crystal, space group, case, measured, theory, volume [Å³ per atom]
Sc2TaNbO8, P2, +2.4% uniaxial strain along [100], -, DFT (PBEsol), 11.6
AuAg4, No. 68, -, -, DFT (PBEsol), 18.6
PbZnTe2, No. 140, -, -, DFT (PBE), 28.9
Ti2Pd3AlCl2, I-4m2, -, -, DFT-LDA, 17.4
Mg3CdZn4O8, No. 6, "biaxial ε_∥ = +2.4%, (001) plane", -, DFT (PBE), 13.1
Ni7Al2Si2, P-6m2, -, -, MACE-MPA-0 (machine-learned potential), 12.0
Hf2P, P-62m, +1.5% biaxial strain in the (0001) plane, -, MACE-MPA-0 (machine-learned potential), 18.2
CsRbPb2I6, No. 123, -, -, DFT (PBEsol), 48.9
NbS2, P-3m1, -, -, DFT-LDA, 17.7
ScAuH2F2, No. 160, at a pressure of 3 GPa, -, vdW-DF-cx, 12.4
beta-tritin tetranitride, -, "biaxial ε_∥ = +3%, (0001) plane", -, PET-MAD-S 1.6 (machine-learned potential), 17.5
gallium monophosphide, No. 205, -, GaP (F-43m): volume 20.24 Å³/atom (diffraction), GFN1-xTB (tight binding), 21.0
bct elemental tin, No. 139, -, volume 29.51 Å³/atom (diffraction), r2SCAN meta-GGA, 27.0
Y2O3, Pbcn, -, "Y2O3 (Ia-3): volume 15.07 Å³/atom (298 K, diffraction)", PET-OMat-S+D3(BJ) (machine-learned potential), 14.0
GeSc2S2Te2, No. 119, -, -, MACE-MPA-0 (machine-learned potential), 25.1
CoNi3Sn4, No. 146, -, -, PET-OMat-S (machine-learned potential), 16.3
CsCl-type TiAu, -, -, volume 17.23 Å³/atom (diffraction), DFT (PBE), 17.6
Al2NP, No. 160, "biaxial ε_∥ = -2.4%, (0001) plane", -, vdW-DF-cx, 14.8
YSc2In2N5, No. 166, "biaxial ε_∥ = -1.5%, (0001) plane", -, DFT (PBE), 12.5
β-copper(I) gallium oxide, -, "biaxial ε_∥ = -0.5%, (100) plane", "unstrained CuGaO2 (Pna21): volume 11.90 Å³/atom (293 K, diffraction)", PET-OMat-S (machine-learned potential), 12.3
Ba2ZrTiO6, Fm-3m, -, -, DFT (PBEsol), 13.5
zeta′-Ag2Ga, -, at a pressure of 3 GPa, -, MACE-MPA-0 (machine-learned potential), 16.7
InAlN2, Pmc21, -, -, DFT (PBE), 13.1
MnFeAs, No. 129, -, volume 14.00 Å³/atom (diffraction), DFT (PBEsol), 12.9